Simulation summary

Ni<sub>2</sub>O<sub>6</sub>PtTe in R3, -0.8% uniaxial strain parallel to [11-20] | MACE-MPA-0 (machine-learned potential) | energy relative to the unstrained cell 0.305 meV/atom | uniaxial stress, positive in tension -1.036 GPa
Pb<sub>7</sub>S<sub>5</sub>Te<sub>2</sub> in C2/m, +1.5% uniaxial strain parallel to [010] | PET-OMat-S (machine-learned potential) | volume 29.5 Å³/atom
Ag<sub>3</sub>Au<sub>3</sub>Sn<sub>2</sub> in R-3m | LDA | density of states within about 0.2 eV of the Fermi level 0.251 states/eV per atom
Al<sub>2</sub>PSb in P4/mmm, at 3 GPa | GGA-PBE | density of states within about 0.2 eV of the Fermi level 0.506 states/eV per atom
CoFe<sub>2</sub> in Fmmm | LDA | density of states within about 0.2 eV of the Fermi level 1.110 states/eV per atom | mean Fermi velocity 3.004 10⁵ m/s | spin polarisation near the Fermi level -23.24 % | largest spin moment on one atom 2.347 μB
gallium phosphide | PBE+SOC | theoretical smallest direct gap 1.551 eV [experimental value: smallest direct gap = 2.9 eV (extrapolated to 0 K, photoconductivity)]
Al<sub>4</sub>HgMn<sub>2</sub>Ni in Pmmm | GGA-PBE | formation energy -0.15 eV/atom
Heusler Co<sub>2</sub>MnSi, sheared by +2.25% between the [110] and [001] axes | GGA-PBE | magnetic moment 1.25 μB/atom [experimental value: unstrained Co2MnSi (Heusler L2_1, Fm-3m): saturation moment per atom = 1.25 μB (low temperature magnetometry)]
InGaSe2, sheet | HSE06@PBE | theoretical band gap 2.07 eV
CdHgS<sub>2</sub> in P3m1 | HSE | theoretical smallest direct gap 1.134 eV
In4Te2SeS in Fmm2 | GGA-PBEsol | lattice constant a 6.894 Å | lattice constant b 11.40 Å | lattice constant c 11.51 Å | density 6.062 g/cm³ | mean distance to the nearest neighbour 2.825 Å | shortest distance from In to its first shell of neighbours 2.500 Å
PbBi2TiO6 in R3, +2% biaxial strain in the (0001) plane | GGA-PBEsol | strain normal to the (0001) plane -3.230 %